We ran r2SCAN-L on Mo7Ti (space group #229) and found that its volume is 15.8 Å^3/atom.

When ZrHfCN (space group #123) is calculated with LDA, the volume is 11.8 Å^3/atom.

We ran GGA-PBEsol on Al3Sc2GaN6 (space group #156) and found that its volume is 9.5 Å^3/atom.

When Au2BeSiTe4 (space group #82) is calculated with GGA-PBEsol, the volume is 26.8 Å^3/atom.

When HfSH2 (space group Pmn21) is calculated with HSE, the volume is 10.9 Å^3/atom.

When Al2CoFe (space group #225) is calculated with BEEF-vdW, the volume is 11.7 Å^3/atom.

We ran HSE12 on Cu (copper) (space group #166) and found that its volume is 12.0 Å^3/atom. When Cu (Fm-3m) is measured, the volume is 11.81 Å³/atom (diffraction).

When GaNb5 (space group #10) (+1.5% uniaxial strain along [100]) is calculated with HSE, the volume is 17.4 Å^3/atom.